Computed values

Zr₃GeO₈ in I4̄2m, palladium dopant on a zirconium site (4-fold site), 1 in 12 by HSE06 → calculated widest band gap in the vicinity of the Fermi level 3.120 eV, calculated E_gap (HOMO-LUMO) 3.120 eV
3R-LaCuO₂, indium dopant on a copper site, 1 in 8 by DD-RSH-CAM → calculated widest band gap in the vicinity of the Fermi level 2.505 eV, calculated E_gap (HOMO-LUMO) 2.505 eV
MgPb₃S₄ in C2/m by r²SCAN → calculated widest band gap in the vicinity of the Fermi level 0.397 eV, calculated E_gap (HOMO-LUMO) 0.397 eV
NaY₃SiS₇ in P6₃, neutral sodium self-interstitial, 24-atom cell by HSE06 → calculated widest band gap in the vicinity of the Fermi level 2.325 eV, calculated E_gap (HOMO-LUMO) 0.459 eV, total spin moment m_s of the cell 1 Bohr magnetons, largest on-site spin moment 0.322 Bohr magnetons
cubic barium zirconate, zinc dopant on a zirconium site, 1 in 8 by B1WC (remark: doubtful: the moment doesn't fit the electron count, so bands are partly filled on this k-mesh) → calculated widest band gap in the vicinity of the Fermi level 3.773 eV, calculated E_gap (HOMO-LUMO) 0.000 eV, total spin moment m_s of the cell 0.750 Bohr magnetons, largest on-site spin moment 0.065 Bohr magnetons; vs observed: undoped BaZrO3 (cubic perovskite, Pm-3m): band gap 5.3 eV
Mo₄S₅SeTe₂ in Pm, antimony dopant on a tellurium site (site 2 of 2), 1 in 4 by HSE06+D3(BJ) → calculated widest band gap in the vicinity of the Fermi level 0.626 eV, calculated E_gap (HOMO-LUMO) 0.000 eV
In3GaTeSe3 in Pmn21 by DD-r2SCANH → calculated widest band gap in the vicinity of the Fermi level 1.479 eV, calculated E_gap (HOMO-LUMO) 1.479 eV
orthorhombic LaInO3 in Pnma, Re substituting for In, 1 in 8 by DD-RSH-CAM → calculated widest band gap in the vicinity of the Fermi level 2.162 eV, calculated E_gap (HOMO-LUMO) 1.953 eV, total spin moment m_s of the cell 2 Bohr magnetons
silver phosphate in P1̄, lead dopant on a silver site (4-fold site), 1 in 12 by r2SCAN+rVV10 → calculated widest band gap in the vicinity of the Fermi level 0.432 eV, calculated E_gap (HOMO-LUMO) 0.000 eV
β-As2Te3 in R-3m, Bi substituting for As, 1 in 14 by mBEEF → calculated widest band gap in the vicinity of the Fermi level 0.416 eV, calculated E_gap (HOMO-LUMO) 0.416 eV; vs observed: undoped As2Te3 (C2/m): band gap 1.0 eV (298 K)
ε-indium monoselenide by vdW-DF-C09 → calculated widest band gap in the vicinity of the Fermi level 0.348 eV, calculated E_gap (HOMO-LUMO) 0.348 eV; vs observed: band gap 1.31 eV (4 K, near-band-edge photoluminescence peak)
In2GeTe in I-42d by HSE06 → calculated widest band gap in the vicinity of the Fermi level 0.403 eV, calculated E_gap (HOMO-LUMO) 0.403 eV